Computed values

We ran Boltzmann equation in PET-OMat, on a structure that the potential relaxed and DFT didn't on the manganese iridium oxide MnIr$_{2}$O$_{4}$ [Fd$\bar{3}$m] (temperature: 300) and found that its wave-like tunneling fraction of κ$_{L}$ at 300 K from the Boltzmann transport equation with a machine learning potential is 1.39 %, its relative contribution of four-phonon processes to the scattering of heat-carrying modes at 300 K, from the Boltzmann transport equation with a machine-learned potential is 12.4 %, its Λ at κ$_{cum}$/κ$_{L}$ = 0.5 (MLP-based phonon BTE, 300 K) is 90.4 nm, its a-axis lattice thermal conductivity at 300 K (BTE, machine-learned potential) is 29.10 W/(m K), its MLIP-BTE κ$_{l}$ ∥ b at 300 K is 29.10 W/(m K) and its c-axis lattice thermal conductivity at 300 K from the Boltzmann transport equation with a machine-learned potential is 29.10 W/(m K).
We ran Boltzmann equation in PET-MAD, on a structure that the potential relaxed and DFT didn't on zinc monoarsenide (ZnAs) [Pbca] (temperature: 300) and found that its wave-like tunneling fraction of κ$_{L}$ at 300 K from the Boltzmann transport equation with a machine learning potential is 5.95 %, its relative contribution of four-phonon processes to the scattering of heat-carrying modes at 300 K, from the Boltzmann transport equation with a machine-learned potential is 8.8 %, its Λ at κ$_{cum}$/κ$_{L}$ = 0.5 (MLP-based phonon BTE, 300 K) is 62.0 nm, its a-axis lattice thermal conductivity at 300 K (BTE, machine-learned potential) is 2.90 W/(m K), its MLIP-BTE κ$_{l}$ ∥ b at 300 K is 3.61 W/(m K) and its c-axis lattice thermal conductivity at 300 K from the Boltzmann transport equation with a machine-learned potential is 3.50 W/(m K). Measurements on ZnAs (Pbca) find a thermal conductivity of 2 W/(m K) (295 K, total conductivity measured at 2-400 K).
When the calcium vanadium oxide CaV$_{2}$O$_{5}$ [Pmmn] (temperature: 300) is calculated with Boltzmann equation in PET-OMat, on a structure that the potential relaxed and DFT didn't, the wave-like tunneling fraction of κ$_{L}$ at 300 K from the Boltzmann transport equation with a machine learning potential is 7.75 %, the relative contribution of four-phonon processes to the scattering of heat-carrying modes at 300 K, from the Boltzmann transport equation with a machine-learned potential is 11.0 %, the Λ at κ$_{cum}$/κ$_{L}$ = 0.5 (MLP-based phonon BTE, 300 K) is 6.4 nm, the a-axis lattice thermal conductivity at 300 K (BTE, machine-learned potential) is 4.08 W/(m K), the MLIP-BTE κ$_{l}$ ∥ b at 300 K is 4.97 W/(m K) and the c-axis lattice thermal conductivity at 300 K from the Boltzmann transport equation with a machine-learned potential is 2.64 W/(m K).
When CuVO2 [R-3m] (temperature: 300, grain: 50) is calculated with Boltzmann equation in PET-OMat, on a structure that the potential relaxed and DFT didn't, the wave-like tunneling fraction of κ$_{L}$ at 300 K from the Boltzmann transport equation with a machine learning potential is 1.15 %, the relative contribution of four-phonon processes to the scattering of heat-carrying modes at 300 K, from the Boltzmann transport equation with a machine-learned potential is 19.1 %, the Λ at κ$_{cum}$/κ$_{L}$ = 0.5 (MLP-based phonon BTE, 300 K) is 17.2 nm, the a-axis lattice thermal conductivity at 300 K (BTE, machine-learned potential) is 13.14 W/(m K), the MLIP-BTE κ$_{l}$ ∥ b at 300 K is 13.14 W/(m K) and the c-axis lattice thermal conductivity at 300 K from the Boltzmann transport equation with a machine-learned potential is 23.35 W/(m K).
We ran Boltzmann equation in PET-MAD, on a structure that the potential relaxed and DFT didn't on the cesium zinc selenide Cs$_{2}$Zn$_{3}$Se$_{4}$ [Ibam] (temperature: 300) and found that its wave-like tunneling fraction of κ$_{L}$ at 300 K from the Boltzmann transport equation with a machine learning potential is 15.75 %, its relative contribution of four-phonon processes to the scattering of heat-carrying modes at 300 K, from the Boltzmann transport equation with a machine-learned potential is 14.1 %, its Λ at κ$_{cum}$/κ$_{L}$ = 0.5 (MLP-based phonon BTE, 300 K) is 11.9 nm, its a-axis lattice thermal conductivity at 300 K (BTE, machine-learned potential) is 1.07 W/(m K), its MLIP-BTE κ$_{l}$ ∥ b at 300 K is 1.01 W/(m K) and its c-axis lattice thermal conductivity at 300 K from the Boltzmann transport equation with a machine-learned potential is 0.65 W/(m K).
We ran Boltzmann equation in PET-MAD, on a structure that the potential relaxed and DFT didn't on the nickel palladium oxide NiPd$_{3}$O$_{8}$ [C2/m] (temperature: 300) and found that its wave-like tunneling fraction of κ$_{L}$ at 300 K from the Boltzmann transport equation with a machine learning potential is 1.00 %, its relative contribution of four-phonon processes to the scattering of heat-carrying modes at 300 K, from the Boltzmann transport equation with a machine-learned potential is 3.0 %, its Λ at κ$_{cum}$/κ$_{L}$ = 0.5 (MLP-based phonon BTE, 300 K) is 66.4 nm, its a-axis lattice thermal conductivity at 300 K (BTE, machine-learned potential) is 21.94 W/(m K), its MLIP-BTE κ$_{l}$ ∥ b at 300 K is 35.29 W/(m K) and its c-axis lattice thermal conductivity at 300 K from the Boltzmann transport equation with a machine-learned potential is 24.24 W/(m K).
We ran Boltzmann equation in PET-MAD, on a structure that the potential relaxed and DFT didn't on rock-salt magnesium sulfide (temperature: 300) and found that its wave-like tunneling fraction of κ$_{L}$ at 300 K from the Boltzmann transport equation with a machine learning potential is 1.01 %, its relative contribution of four-phonon processes to the scattering of heat-carrying modes at 300 K, from the Boltzmann transport equation with a machine-learned potential is 20.3 %, its Λ at κ$_{cum}$/κ$_{L}$ = 0.5 (MLP-based phonon BTE, 300 K) is 20.4 nm, its a-axis lattice thermal conductivity at 300 K (BTE, machine-learned potential) is 17.77 W/(m K), its MLIP-BTE κ$_{l}$ ∥ b at 300 K is 17.77 W/(m K) and its c-axis lattice thermal conductivity at 300 K from the Boltzmann transport equation with a machine-learned potential is 17.77 W/(m K).
We ran Boltzmann equation in PET-MAD, on a structure that the potential relaxed and DFT didn't on ScSbO4 [P21/c] (temperature: 300) and found that its wave-like tunneling fraction of κ$_{L}$ at 300 K from the Boltzmann transport equation with a machine learning potential is 1.61 %, its relative contribution of four-phonon processes to the scattering of heat-carrying modes at 300 K, from the Boltzmann transport equation with a machine-learned potential is 3.1 %, its Λ at κ$_{cum}$/κ$_{L}$ = 0.5 (MLP-based phonon BTE, 300 K) is 59.2 nm, its a-axis lattice thermal conductivity at 300 K (BTE, machine-learned potential) is 19.84 W/(m K), its MLIP-BTE κ$_{l}$ ∥ b at 300 K is 19.90 W/(m K) and its c-axis lattice thermal conductivity at 300 K from the Boltzmann transport equation with a machine-learned potential is 22.89 W/(m K).
When the zirconium tin oxide ZrSnO$_{4}$ [Cmmm] (temperature: 300) is calculated with Boltzmann equation in PET-MAD, on a structure that the potential relaxed and DFT didn't, the wave-like tunneling fraction of κ$_{L}$ at 300 K from the Boltzmann transport equation with a machine learning potential is 1.00 %, the relative contribution of four-phonon processes to the scattering of heat-carrying modes at 300 K, from the Boltzmann transport equation with a machine-learned potential is 4.0 %, the Λ at κ$_{cum}$/κ$_{L}$ = 0.5 (MLP-based phonon BTE, 300 K) is 53.7 nm, the a-axis lattice thermal conductivity at 300 K (BTE, machine-learned potential) is 23.14 W/(m K), the MLIP-BTE κ$_{l}$ ∥ b at 300 K is 25.28 W/(m K) and the c-axis lattice thermal conductivity at 300 K from the Boltzmann transport equation with a machine-learned potential is 39.86 W/(m K).
We ran Boltzmann equation in PET-MAD, on a structure that the potential relaxed and DFT didn't on Ca$_{2}$LaSbO$_{6}$ [P2$_{1}$] (temperature: 300) and found that its wave-like tunneling fraction of κ$_{L}$ at 300 K from the Boltzmann transport equation with a machine learning potential is 20.79 %, its relative contribution of four-phonon processes to the scattering of heat-carrying modes at 300 K, from the Boltzmann transport equation with a machine-learned potential is 12.5 %, its Λ at κ$_{cum}$/κ$_{L}$ = 0.5 (MLP-based phonon BTE, 300 K) is 22.8 nm, its a-axis lattice thermal conductivity at 300 K (BTE, machine-learned potential) is 2.32 W/(m K), its MLIP-BTE κ$_{l}$ ∥ b at 300 K is 2.21 W/(m K) and its c-axis lattice thermal conductivity at 300 K from the Boltzmann transport equation with a machine-learned potential is 2.20 W/(m K).
We ran Boltzmann equation in PET-MAD, on a structure that the potential relaxed and DFT didn't on the silver gold tantalum telluride Ag$_{3}$Au$_{3}$Ta$_{2}$Te$_{8}$ [R3m] (temperature: 300) and found that its wave-like tunneling fraction of κ$_{L}$ at 300 K from the Boltzmann transport equation with a machine learning potential is 11.76 %, its relative contribution of four-phonon processes to the scattering of heat-carrying modes at 300 K, from the Boltzmann transport equation with a machine-learned potential is 35.7 %, its Λ at κ$_{cum}$/κ$_{L}$ = 0.5 (MLP-based phonon BTE, 300 K) is 35.1 nm, its a-axis lattice thermal conductivity at 300 K (BTE, machine-learned potential) is 0.65 W/(m K), its MLIP-BTE κ$_{l}$ ∥ b at 300 K is 0.65 W/(m K) and its c-axis lattice thermal conductivity at 300 K from the Boltzmann transport equation with a machine-learned potential is 0.69 W/(m K).
When the copper tantalum niobium telluride Cu$_{6}$TaNbTe$_{8}$ [F$\bar{4}$3m] (temperature: 300) is calculated with Boltzmann equation in PET-MAD, on a structure that the potential relaxed and DFT didn't, the wave-like tunneling fraction of κ$_{L}$ at 300 K from the Boltzmann transport equation with a machine learning potential is 1.57 %, the relative contribution of four-phonon processes to the scattering of heat-carrying modes at 300 K, from the Boltzmann transport equation with a machine-learned potential is 12.9 %, the Λ at κ$_{cum}$/κ$_{L}$ = 0.5 (MLP-based phonon BTE, 300 K) is 118.3 nm, the a-axis lattice thermal conductivity at 300 K (BTE, machine-learned potential) is 5.40 W/(m K), the MLIP-BTE κ$_{l}$ ∥ b at 300 K is 5.40 W/(m K) and the c-axis lattice thermal conductivity at 300 K from the Boltzmann transport equation with a machine-learned potential is 5.40 W/(m K).
When the magnesium aluminum titanium oxide MgAl$_{2}$TiO$_{6}$ [R3] (temperature: 300, grain: 20) is calculated with Boltzmann equation in PET-MAD, on a structure that the potential relaxed and DFT didn't, the wave-like tunneling fraction of κ$_{L}$ at 300 K from the Boltzmann transport equation with a machine learning potential is 4.14 %, the relative contribution of four-phonon processes to the scattering of heat-carrying modes at 300 K, from the Boltzmann transport equation with a machine-learned potential is 2.9 %, the Λ at κ$_{cum}$/κ$_{L}$ = 0.5 (MLP-based phonon BTE, 300 K) is 33.2 nm, the a-axis lattice thermal conductivity at 300 K (BTE, machine-learned potential) is 13.31 W/(m K), the MLIP-BTE κ$_{l}$ ∥ b at 300 K is 13.31 W/(m K) and the c-axis lattice thermal conductivity at 300 K from the Boltzmann transport equation with a machine-learned potential is 11.40 W/(m K).
We ran Boltzmann equation in PET-MAD, on a structure that the potential relaxed and DFT didn't on the tin iridium selenide SnIr$_{2}$Se$_{3}$ [P2$_{1}$] (temperature: 300) and found that its wave-like tunneling fraction of κ$_{L}$ at 300 K from the Boltzmann transport equation with a machine learning potential is 1.18 %, its relative contribution of four-phonon processes to the scattering of heat-carrying modes at 300 K, from the Boltzmann transport equation with a machine-learned potential is 2.8 %, its Λ at κ$_{cum}$/κ$_{L}$ = 0.5 (MLP-based phonon BTE, 300 K) is 75.3 nm, its a-axis lattice thermal conductivity at 300 K (BTE, machine-learned potential) is 9.17 W/(m K), its MLIP-BTE κ$_{l}$ ∥ b at 300 K is 8.59 W/(m K) and its c-axis lattice thermal conductivity at 300 K from the Boltzmann transport equation with a machine-learned potential is 9.36 W/(m K).
When the copper scandium sulfide CuScS$_{2}$ [P3m1] (temperature: 300) is calculated with Boltzmann equation in PET-MAD, on a structure that the potential relaxed and DFT didn't, the wave-like tunneling fraction of κ$_{L}$ at 300 K from the Boltzmann transport equation with a machine learning potential is 3.23 %, the relative contribution of four-phonon processes to the scattering of heat-carrying modes at 300 K, from the Boltzmann transport equation with a machine-learned potential is 11.0 %, the Λ at κ$_{cum}$/κ$_{L}$ = 0.5 (MLP-based phonon BTE, 300 K) is 46.7 nm, the a-axis lattice thermal conductivity at 300 K (BTE, machine-learned potential) is 4.77 W/(m K), the MLIP-BTE κ$_{l}$ ∥ b at 300 K is 4.77 W/(m K) and the c-axis lattice thermal conductivity at 300 K from the Boltzmann transport equation with a machine-learned potential is 3.71 W/(m K).
We ran Boltzmann equation in PET-MAD, on a structure that the potential relaxed and DFT didn't on MgAl$_{2}$SiAs$_{4}$ [I$\bar{4}$2m] (temperature: 300) and found that its wave-like tunneling fraction of κ$_{L}$ at 300 K from the Boltzmann transport equation with a machine learning potential is 0.22 %, its relative contribution of four-phonon processes to the scattering of heat-carrying modes at 300 K, from the Boltzmann transport equation with a machine-learned potential is 11.4 %, its Λ at κ$_{cum}$/κ$_{L}$ = 0.5 (MLP-based phonon BTE, 300 K) is 310.8 nm, its a-axis lattice thermal conductivity at 300 K (BTE, machine-learned potential) is 38.40 W/(m K), its MLIP-BTE κ$_{l}$ ∥ b at 300 K is 38.40 W/(m K) and its c-axis lattice thermal conductivity at 300 K from the Boltzmann transport equation with a machine-learned potential is 37.50 W/(m K).
We ran Boltzmann equation in PET-MAD, on a structure that the potential relaxed and DFT didn't on K$_{3}$NaCa$_{2}$Si$_{2}$S$_{8}$ [P2] (temperature: 300) and found that its wave-like tunneling fraction of κ$_{L}$ at 300 K from the Boltzmann transport equation with a machine learning potential is 30.96 %, its relative contribution of four-phonon processes to the scattering of heat-carrying modes at 300 K, from the Boltzmann transport equation with a machine-learned potential is 18.3 %, its Λ at κ$_{cum}$/κ$_{L}$ = 0.5 (MLP-based phonon BTE, 300 K) is 6.6 nm, its a-axis lattice thermal conductivity at 300 K (BTE, machine-learned potential) is 1.21 W/(m K), its MLIP-BTE κ$_{l}$ ∥ b at 300 K is 0.50 W/(m K) and its c-axis lattice thermal conductivity at 300 K from the Boltzmann transport equation with a machine-learned potential is 0.98 W/(m K).
We ran Boltzmann equation in PET-MAD, on a structure that the potential relaxed and DFT didn't on the silver gold tantalum telluride Ag$_{2}$AuTaTe$_{4}$ [P$\bar{4}$2m] (temperature: 300) and found that its wave-like tunneling fraction of κ$_{L}$ at 300 K from the Boltzmann transport equation with a machine learning potential is 4.61 %, its relative contribution of four-phonon processes to the scattering of heat-carrying modes at 300 K, from the Boltzmann transport equation with a machine-learned potential is 31.8 %, its Λ at κ$_{cum}$/κ$_{L}$ = 0.5 (MLP-based phonon BTE, 300 K) is 67.8 nm, its a-axis lattice thermal conductivity at 300 K (BTE, machine-learned potential) is 1.03 W/(m K), its MLIP-BTE κ$_{l}$ ∥ b at 300 K is 1.03 W/(m K) and its c-axis lattice thermal conductivity at 300 K from the Boltzmann transport equation with a machine-learned potential is 1.41 W/(m K).
When NaIn$_{4}$P$_{3}$TeS [Imm2] (temperature: 300) is calculated with Boltzmann equation in PET-MAD, on a structure that the potential relaxed and DFT didn't, the wave-like tunneling fraction of κ$_{L}$ at 300 K from the Boltzmann transport equation with a machine learning potential is 0.77 %, the relative contribution of four-phonon processes to the scattering of heat-carrying modes at 300 K, from the Boltzmann transport equation with a machine-learned potential is 17.7 %, the Λ at κ$_{cum}$/κ$_{L}$ = 0.5 (MLP-based phonon BTE, 300 K) is 46.9 nm, the a-axis lattice thermal conductivity at 300 K (BTE, machine-learned potential) is 9.11 W/(m K), the MLIP-BTE κ$_{l}$ ∥ b at 300 K is 10.00 W/(m K) and the c-axis lattice thermal conductivity at 300 K from the Boltzmann transport equation with a machine-learned potential is 1.59 W/(m K).
When the strontium cadmium silicide SrCdSi [F$\bar{4}$3m] (temperature: 300) is calculated with Boltzmann equation in PET-MAD, on a structure that the potential relaxed and DFT didn't, the wave-like tunneling fraction of κ$_{L}$ at 300 K from the Boltzmann transport equation with a machine learning potential is 6.85 %, the relative contribution of four-phonon processes to the scattering of heat-carrying modes at 300 K, from the Boltzmann transport equation with a machine-learned potential is 22.6 %, the Λ at κ$_{cum}$/κ$_{L}$ = 0.5 (MLP-based phonon BTE, 300 K) is 7.4 nm, the a-axis lattice thermal conductivity at 300 K (BTE, machine-learned potential) is 1.67 W/(m K), the MLIP-BTE κ$_{l}$ ∥ b at 300 K is 1.67 W/(m K) and the c-axis lattice thermal conductivity at 300 K from the Boltzmann transport equation with a machine-learned potential is 1.67 W/(m K).
When the beryllium gold aluminum oxide Be$_{2}$AuAlO$_{4}$ [P$\bar{3}$m1] (temperature: 300) is calculated with Boltzmann equation in PET-MAD, on a structure that the potential relaxed and DFT didn't, the wave-like tunneling fraction of κ$_{L}$ at 300 K from the Boltzmann transport equation with a machine learning potential is 1.00 %, the relative contribution of four-phonon processes to the scattering of heat-carrying modes at 300 K, from the Boltzmann transport equation with a machine-learned potential is 5.0 %, the Λ at κ$_{cum}$/κ$_{L}$ = 0.5 (MLP-based phonon BTE, 300 K) is 40.2 nm, the a-axis lattice thermal conductivity at 300 K (BTE, machine-learned potential) is 71.28 W/(m K), the MLIP-BTE κ$_{l}$ ∥ b at 300 K is 71.28 W/(m K) and the c-axis lattice thermal conductivity at 300 K from the Boltzmann transport equation with a machine-learned potential is 19.80 W/(m K).
We ran Boltzmann equation in PET-MAD, on a structure that the potential relaxed and DFT didn't on Cs2NaGaOS2 [P21/c] (temperature: 300) and found that its wave-like tunneling fraction of κ$_{L}$ at 300 K from the Boltzmann transport equation with a machine learning potential is 38.91 %, its relative contribution of four-phonon processes to the scattering of heat-carrying modes at 300 K, from the Boltzmann transport equation with a machine-learned potential is 10.5 %, its Λ at κ$_{cum}$/κ$_{L}$ = 0.5 (MLP-based phonon BTE, 300 K) is 7.6 nm, its a-axis lattice thermal conductivity at 300 K (BTE, machine-learned potential) is 0.31 W/(m K), its MLIP-BTE κ$_{l}$ ∥ b at 300 K is 0.47 W/(m K) and its c-axis lattice thermal conductivity at 300 K from the Boltzmann transport equation with a machine-learned potential is 0.55 W/(m K).
When RbNa$_{2}$AgSc$_{2}$Te$_{5}$ [Cmcm] (temperature: 300) is calculated with Boltzmann equation in PET-MAD, on a structure that the potential relaxed and DFT didn't, the wave-like tunneling fraction of κ$_{L}$ at 300 K from the Boltzmann transport equation with a machine learning potential is 19.46 %, the relative contribution of four-phonon processes to the scattering of heat-carrying modes at 300 K, from the Boltzmann transport equation with a machine-learned potential is 13.0 %, the Λ at κ$_{cum}$/κ$_{L}$ = 0.5 (MLP-based phonon BTE, 300 K) is 10.6 nm, the a-axis lattice thermal conductivity at 300 K (BTE, machine-learned potential) is 1.07 W/(m K), the MLIP-BTE κ$_{l}$ ∥ b at 300 K is 0.53 W/(m K) and the c-axis lattice thermal conductivity at 300 K from the Boltzmann transport equation with a machine-learned potential is 0.75 W/(m K).
When the gallium aluminum antimonide GaAl$_{3}$Sb$_{4}$ [I$\bar{4}$2m] (temperature: 300) is calculated with Boltzmann equation in PET-MAD, on a structure that the potential relaxed and DFT didn't, the wave-like tunneling fraction of κ$_{L}$ at 300 K from the Boltzmann transport equation with a machine learning potential is 0.24 %, the relative contribution of four-phonon processes to the scattering of heat-carrying modes at 300 K, from the Boltzmann transport equation with a machine-learned potential is 20.2 %, the Λ at κ$_{cum}$/κ$_{L}$ = 0.5 (MLP-based phonon BTE, 300 K) is 854.0 nm, the a-axis lattice thermal conductivity at 300 K (BTE, machine-learned potential) is 33.35 W/(m K), the MLIP-BTE κ$_{l}$ ∥ b at 300 K is 33.35 W/(m K) and the c-axis lattice thermal conductivity at 300 K from the Boltzmann transport equation with a machine-learned potential is 32.89 W/(m K).
When magnesium nitride (Mg$_{3}$N$_{2}$) [C2/m] (temperature: 300) is calculated with Boltzmann equation in PET-MAD, on a structure that the potential relaxed and DFT didn't, the wave-like tunneling fraction of κ$_{L}$ at 300 K from the Boltzmann transport equation with a machine learning potential is 15.91 %, the relative contribution of four-phonon processes to the scattering of heat-carrying modes at 300 K, from the Boltzmann transport equation with a machine-learned potential is 9.8 %, the Λ at κ$_{cum}$/κ$_{L}$ = 0.5 (MLP-based phonon BTE, 300 K) is 7.4 nm, the a-axis lattice thermal conductivity at 300 K (BTE, machine-learned potential) is 5.90 W/(m K), the MLIP-BTE κ$_{l}$ ∥ b at 300 K is 6.33 W/(m K) and the c-axis lattice thermal conductivity at 300 K from the Boltzmann transport equation with a machine-learned potential is 5.22 W/(m K).
When Zn2W3O8 [P213] (temperature: 300, grain: 50) is calculated with Boltzmann equation in PET-MAD, on a structure that the potential relaxed and DFT didn't, the wave-like tunneling fraction of κ$_{L}$ at 300 K from the Boltzmann transport equation with a machine learning potential is 4.33 %, the relative contribution of four-phonon processes to the scattering of heat-carrying modes at 300 K, from the Boltzmann transport equation with a machine-learned potential is 5.2 %, the Λ at κ$_{cum}$/κ$_{L}$ = 0.5 (MLP-based phonon BTE, 300 K) is 109.1 nm, the a-axis lattice thermal conductivity at 300 K (BTE, machine-learned potential) is 6.55 W/(m K), the MLIP-BTE κ$_{l}$ ∥ b at 300 K is 6.55 W/(m K) and the c-axis lattice thermal conductivity at 300 K from the Boltzmann transport equation with a machine-learned potential is 6.55 W/(m K).
We ran Boltzmann equation in PET-MAD, on a structure that the potential relaxed and DFT didn't on CuGe$_{2}$P$_{3}$ [Imm2] (temperature: 300) and found that its wave-like tunneling fraction of κ$_{L}$ at 300 K from the Boltzmann transport equation with a machine learning potential is 0.43 %, its relative contribution of four-phonon processes to the scattering of heat-carrying modes at 300 K, from the Boltzmann transport equation with a machine-learned potential is 13.5 %, its Λ at κ$_{cum}$/κ$_{L}$ = 0.5 (MLP-based phonon BTE, 300 K) is 198.9 nm, its a-axis lattice thermal conductivity at 300 K (BTE, machine-learned potential) is 26.28 W/(m K), its MLIP-BTE κ$_{l}$ ∥ b at 300 K is 25.80 W/(m K) and its c-axis lattice thermal conductivity at 300 K from the Boltzmann transport equation with a machine-learned potential is 25.15 W/(m K). Experiment gives CuGe2P3 (phase not stated) a thermal conductivity of 3.76 W/(m K) (300 K).
We ran Boltzmann equation in PET-MAD, on a structure that the potential relaxed and DFT didn't on RuOsBe2Ge2 [Amm2] (temperature: 300) and found that its wave-like tunneling fraction of κ$_{L}$ at 300 K from the Boltzmann transport equation with a machine learning potential is 0.63 %, its relative contribution of four-phonon processes to the scattering of heat-carrying modes at 300 K, from the Boltzmann transport equation with a machine-learned potential is 6.5 %, its Λ at κ$_{cum}$/κ$_{L}$ = 0.5 (MLP-based phonon BTE, 300 K) is 38.6 nm, its a-axis lattice thermal conductivity at 300 K (BTE, machine-learned potential) is 11.75 W/(m K), its MLIP-BTE κ$_{l}$ ∥ b at 300 K is 12.22 W/(m K) and its c-axis lattice thermal conductivity at 300 K from the Boltzmann transport equation with a machine-learned potential is 15.84 W/(m K).
When the lutetium bismuth molybdenum oxide Lu$_{3}$BiMo$_{2}$O$_{12}$ [P2$_{1}$/c] (temperature: 300) is calculated with Boltzmann equation in PET-MAD, on a structure that the potential relaxed and DFT didn't, the wave-like tunneling fraction of κ$_{L}$ at 300 K from the Boltzmann transport equation with a machine learning potential is 48.51 %, the relative contribution of four-phonon processes to the scattering of heat-carrying modes at 300 K, from the Boltzmann transport equation with a machine-learned potential is 9.6 %, the Λ at κ$_{cum}$/κ$_{L}$ = 0.5 (MLP-based phonon BTE, 300 K) is 8.2 nm, the a-axis lattice thermal conductivity at 300 K (BTE, machine-learned potential) is 1.26 W/(m K), the MLIP-BTE κ$_{l}$ ∥ b at 300 K is 1.07 W/(m K) and the c-axis lattice thermal conductivity at 300 K from the Boltzmann transport equation with a machine-learned potential is 1.41 W/(m K).
When the sodium silver copper oxide Na$_{2}$AgCu$_{3}$O$_{6}$ [C2/m] (temperature: 300) is calculated with Boltzmann equation in PET-MAD, on a structure that the potential relaxed and DFT didn't, the wave-like tunneling fraction of κ$_{L}$ at 300 K from the Boltzmann transport equation with a machine learning potential is 4.00 %, the relative contribution of four-phonon processes to the scattering of heat-carrying modes at 300 K, from the Boltzmann transport equation with a machine-learned potential is 15.0 %, the Λ at κ$_{cum}$/κ$_{L}$ = 0.5 (MLP-based phonon BTE, 300 K) is 16.1 nm, the a-axis lattice thermal conductivity at 300 K (BTE, machine-learned potential) is 2.50 W/(m K), the MLIP-BTE κ$_{l}$ ∥ b at 300 K is 25.57 W/(m K) and the c-axis lattice thermal conductivity at 300 K from the Boltzmann transport equation with a machine-learned potential is 2.82 W/(m K).
We ran Boltzmann equation in PET-MAD, on a structure that the potential relaxed and DFT didn't on the bismuth gold sulfide BiAuS$_{2}$ [C2/m] (temperature: 300) and found that its wave-like tunneling fraction of κ$_{L}$ at 300 K from the Boltzmann transport equation with a machine learning potential is 21.00 %, its relative contribution of four-phonon processes to the scattering of heat-carrying modes at 300 K, from the Boltzmann transport equation with a machine-learned potential is 13.0 %, its Λ at κ$_{cum}$/κ$_{L}$ = 0.5 (MLP-based phonon BTE, 300 K) is 4.6 nm, its a-axis lattice thermal conductivity at 300 K (BTE, machine-learned potential) is 0.56 W/(m K), its MLIP-BTE κ$_{l}$ ∥ b at 300 K is 1.04 W/(m K) and its c-axis lattice thermal conductivity at 300 K from the Boltzmann transport equation with a machine-learned potential is 0.64 W/(m K).
We ran Boltzmann equation in PET-MAD, on a structure that the potential relaxed and DFT didn't on the magnesium tungsten oxide MgW$_{6}$O$_{12}$ [R$\bar{3}$] (temperature: 300, grain: 50) and found that its wave-like tunneling fraction of κ$_{L}$ at 300 K from the Boltzmann transport equation with a machine learning potential is 2.68 %, its relative contribution of four-phonon processes to the scattering of heat-carrying modes at 300 K, from the Boltzmann transport equation with a machine-learned potential is 2.5 %, its Λ at κ$_{cum}$/κ$_{L}$ = 0.5 (MLP-based phonon BTE, 300 K) is 150.9 nm, its a-axis lattice thermal conductivity at 300 K (BTE, machine-learned potential) is 14.92 W/(m K), its MLIP-BTE κ$_{l}$ ∥ b at 300 K is 14.92 W/(m K) and its c-axis lattice thermal conductivity at 300 K from the Boltzmann transport equation with a machine-learned potential is 13.66 W/(m K).